Computed values

TaVO$_5$(010) (#11) (d$_{slab}$ = 3.7 Å) was studied in CHGNet 0.3.0 (machine-learned potential), where its E$_{surf}$ equals 0.4 J/m².

A neutral zinc vacancy (VZn) (site 1 of 3) in ordered Cd$_{0.25}$Zn$_{0.75}$S$_{0.5}$Se$_{0.5}$ (#156) (supercell size: 32 atoms) was studied in PW91 (remark: doubtful), where its net magnetic moment of the simulation cell (spin only) equals 0.374 Bohr magnetons and its largest single-site spin moment (m$_{max}$) equals 0.116 Bohr magnetons.

The (110) surface of orthorhombic tridymite (SiO2) (C2221) (8.7 Å film) was studied in LDA, where its CBM depth below vacuum equals 3.3 eV. Experimentally, SiO2 (amorphous) has an electron affinity of 0.9 eV (298 K).

The (10-10) surface of CuBi (P63/mmc) (15.0 Å film) was studied in PBEsol, where its E$_{surf}$ equals 0.6 J/m².

Cu$_2$CoO$_3$ (#59) was studied in PBE (remark: not the ground state), where its density of electronic states g(E) within roughly 0.4 eV on either side of the Fermi level equals 0.659 states/eV per atom, its spin polarization near E$_F$ equals -16.69 % and its largest single-site spin moment (m$_{max}$) equals 2.248 Bohr magnetons.

Si$_3$GeSn$_2$(100) (#44) (8.2 Å layer with hydrogen surface passivation) was studied in HSE06, where its calculated minimum vertical band gap equals 1.567 eV.

Within LDA, the (110) surface of zinc-blende CdSe (F-43m) (4.4 Å film) is found to have a CBM depth below vacuum of 4.2 eV. Experimentally, CdSe (P63mc) has an electron affinity of 4.95 eV (approximate value).

Within HSE06, an ultrathin sheet of TiS$_3$ (#11) (layer number N = 1) is found to have a CBM depth below vacuum of 4.7 eV.

Substitutional tungsten on the molybdenum site (WMo) in MoNbTe$_4$ (#187) (1 in every 4 substituted) was studied in r2SCAN (remark: doubtful: it includes the strain energy of another functional's geometry), where its substitution energy equals 0.6 eV.

ordered ZnGa$_{0.5}$Al$_{1.5}$O$_4$ (#166) was studied in PBE+D3(BJ), where its average volume per atom equals 10 Å³/atom.

Within PBE, a neutral cadmium vacancy (VCd) (site 1 of 4) in PdPtCd$_4$Zn$_2$ (#25) (supercell size: 32 atoms) is found to have a mean radial shift ⟨Δr⟩ of the defect's first neighbours (negative if inward) of -0.103 Å and a maximum host-atom displacement of 0.279 Å.

Within PET-OMAD-S (machine-learned potential), the (100) surface of CuBiOTe (P4/nmm) (8.0 Å film) is found to have an E$_{surf}$ of 0.4 J/m².

A neutral arsenic vacancy (VAs) in In$_2$Ga$_2$N$_3$As (#6) (supercell size: 32 atoms) was studied in PBE, where its mean radial shift ⟨Δr⟩ of the defect's first neighbours (negative if inward) equals -0.135 Å and its maximum host-atom displacement equals 0.435 Å.

Within PBEsol, the (110) surface of GeSe2 (I-42d) (12.9 Å film) is found to have an ionisation energy of 6.1 eV.

Within LDA (VWN), an ultrathin sheet of 1T-SnS$_2$ (layer number N = 1) (remark: doubtful: it includes the strain energy of another functional's geometry) is found to have a cleaving energy of 0.2 J/m².

A neutral zinc vacancy (VZn) (site 1 of 3) in Cd$_3$Zn$_3$S$_5$Se (#156) (relative to the pure elements, supercell of 36 atoms) was studied in MACE-MPA-0 (machine-learned potential), where its E$_{form}$ equals 3.2 eV.

Within LDA, MgAg(110) (#221) (d$_{slab}$ = 11.4 Å) is found to have a mean nearest-neighbour distance of 2.771 Å, a slab thickness d between the centres of the outermost atoms of 9.340 Å and a shortest interatomic distance of 2.723 Å.

A neutral arsenic-on-indium antisite defect (AsIn) (site 1 of 3) in ordered In$_{0.75}$Al$_{0.25}$As$_{0.25}$Sb$_{0.75}$ (#160) (supercell size: 32 atoms) was studied in PBEsol, where its density of electronic states g(E) within roughly 0.4 eV on either side of the Fermi level equals 0.491 states/eV per atom.

A neutral phosphorus vacancy (VP) (site 2 of 2) in B$_3$N$_2$P (#8) (supercell size: 36 atoms) was studied in PBE, where its mean radial shift ⟨Δr⟩ of the defect's first neighbours (negative if inward) equals -0.153 Å and its maximum host-atom displacement equals 0.420 Å.

Within SevenNet-0 (machine-learned potential), pyrite-type PdSe$_2$ is found to have an average volume per atom of 20 Å³/atom. Experiment gives PdSe2 (Pbca) a volume of 21.20 Å³/atom (diffraction).

Cu$_2$NiSn(100) (#31) (d$_{slab}$ = 8.5 Å) was studied in PBEsol, where its density of electronic states g(E) within roughly 0.2 eV on either side of the Fermi level equals 0.487 states/eV per atom.

A neutral As vacancy (site 3 of 6) in ScBAs2 (Cm) (36-atom cell) was studied in r2SCAN, where its density of electronic states g(E) within roughly 0.4 eV on either side of the Fermi level equals 0.307 states/eV per atom.

Substitutional cadmium on the aluminum site (CdAl) in LiRhAl$_2$ (#225) (1 in every 16 substituted) was studied in PET-OMat-S (machine-learned potential), where its substitution energy equals 1.1 eV.

Within PET-OMat-S (machine-learned potential), a neutral boron vacancy (VB) in GaBP$_2$ (#156) (relative to the pure elements, supercell of 36 atoms) is found to have an E$_{form}$ of 0.7 eV.

TiVO$_4$ (#65) was studied in LDA, where its a equals 6.375 Å, its unit-cell edge length b equals 6.436 Å, its lattice parameter c equals 2.849 Å, its mass per unit volume equals 4.625 g/cm^3, its mean nearest-neighbour distance equals 1.902 Å and its shortest interatomic distance equals 1.894 Å.

Within PBE, ordered Cd$_{0.6}$Hg$_{0.2}$Zn$_{0.2}$Te(010) (#8) (d$_{slab}$ = 4.5 Å) is found to have an ionisation energy of 5.2 eV.

Within HSE06@PBE, scheelite-type HfGeO$_4$(001) (d$_{slab}$ = 7.8 Å) is found to have a calculated VBM–CBM gap of 5.6 eV.

Substitutional sulfur on the nitrogen site (SN) (site 1 of 8) in ordered Ge$_{0.5}$Si$_{2.5}$N$_4$ (#6) (1 in every 24 substituted) was studied in LDA, where its a equals 7.763 Å, its unit-cell edge length b equals 2.943 Å, its mean dopant–neighbour distance over the 3 closest atoms equals 2.102 Å and its relative change in mean atomic volume equals 3.349 %.

Li$_2$SbNbO$_6$(11-20) (#148) (d$_{slab}$ = 10.4 Å) was studied in MACE-MPA-0 (machine-learned potential), where its E$_{surf}$ equals 1.0 J/m².

Ni$_3$Sn$_2$Sb$_2$(001) (#12) (d$_{slab}$ = 5.0 Å) was studied in LDA, where its density of electronic states g(E) within roughly 0.2 eV on either side of the Fermi level equals 0.587 states/eV per atom.

A neutral nitrogen vacancy (VN) (site 4 of 4) in Ti$_3$Nb$_2$CN$_4$ (#8) (supercell size: 30 atoms) was studied in WC, where its density of electronic states g(E) within roughly 0.4 eV on either side of the Fermi level equals 0.402 states/eV per atom.

BaCd$_2$Sb$_2$(10-11) (#164) (d$_{slab}$ = 11.2 Å) was studied in PBEsol, where its CBM depth below vacuum equals 3.4 eV.